Formula & Symmetry & Case & lab value & Theory & Remark & Highest optical phonon frequency at Γ [cm-1] \\
\hline
ZnCdCa$_{2}$Te$_{4}$ & I$\bar{4}$, #82 & - & - & DFT (r2SCAN) & without LO-TO splitting & 189 \\
Mg$_{2}$NaRbAs$_{2}$ & P4mm, #99 & - & - & MACE-MPA-0 (machine-learned potential) & without LO-TO splitting & 268 \\
GaCoBa$_{2}$ & R3m, #160 & +1% strain along [11$\bar{2}$0], no Poisson relaxation & - & DFT (PBEsol) & without LO-TO splitting & 195 \\
InSc$_{3}$YN$_{5}$ & Imm2, #44 & - & - & DFT (r2SCAN) & without LO-TO splitting & 627 \\
NiNbGe & I4/mmm, #139 & - & - & PET-OMat-S (machine-learned potential) & without LO-TO splitting & 292 \\
In2O3 & Pbcn & +1.5% uniaxial strain along [010] & In2O3 (Ia-3): highest zone-centre phonon 636 cm⁻¹ (at 10 K, by Raman spectroscopy, on a single crystal) & DFT (PBEsol) & without LO-TO splitting & 594 \\
InAg$_{3}$Sb$_{2}$ & I4/mmm, #139 & - & - & PET-OMat-S (machine-learned potential) & without LO-TO splitting & 159 \\
Al$_{7}$Ru & P$\bar{1}$, #2 & - & - & DFT (PBEsol) & without LO-TO splitting & 380 \\
TlScTe$_{3}$ & Cmc2$_{1}$, #36 & - & - & r2SCAN+D3(BJ) & without LO-TO splitting & 230 \\
AlAsS$_{3}$Se & P1, #1 & - & - & SevenNet-l3i5 (machine-learned potential) & without LO-TO splitting & 414 \\
WSrBa$_{2}$O$_{6}$ & Fm$\bar{3}$m, #225 & - & - & HSEsol & without LO-TO splitting & 885 \\
V$_{2}$Ta Laves phase & Fd$\bar{3}$m, #227 & -3% strain along [110], no Poisson relaxation & - & HISS & without LO-TO splitting & 331 \\
SnNi$_{2}$MnSc$_{2}$ & P$\bar{3}$m1, #164 & - & - & DFT (PBEsol) & without LO-TO splitting & 266 \\
IrGe & R$\bar{3}$m, #166 & - & - & PET-OMAD-S (machine-learned potential) & without LO-TO splitting & 232 \\
Al$_{2}$BiLaO$_{6}$ & Imm2, #44 & - & - & DFT (r2SCAN) & without LO-TO splitting & 763 \\
ZnMg$_{5}$O$_{6}$ & P$\bar{3}$m1, #164 & P = 5 GPa & - & DFT (PBEsol) & without LO-TO splitting & 698 \\
Hf2SnAs3 & P-4m2 & - & - & DFT (PBEsol) & without LO-TO splitting & 230 \\
Al$_{2}$BiSbTe$_{4}$ & P2/m, #10 & - & - & DFT (r2SCAN) & without LO-TO splitting & 226 \\
Ga$_{3}$ScN$_{3}$As & P3m1, #156 & - & - & DFT (r2SCAN) & without LO-TO splitting & 634 \\
TlPtHfLi & F$\bar{4}$3m, #216 & - & - & hybrid DFT (HSE06) & without LO-TO splitting & 352 \\
GaIn$_{4}$AsSb$_{4}$ & R3m, #160 & - & - & DFT (r2SCAN) & without LO-TO splitting & 211 \\
PtGe2 & Pnnm & +2.4% uniaxial strain along [001] & - & DFT (PBEsol) & without LO-TO splitting & 250 \\
FrNa2TaO4 & I-42m & - & - & hybrid DFT (HSE06) & without LO-TO splitting & 846 \\
BiHgLiF$_{6}$ & P3, #143 & - & - & DFT (PBEsol) & without LO-TO splitting & 405 \\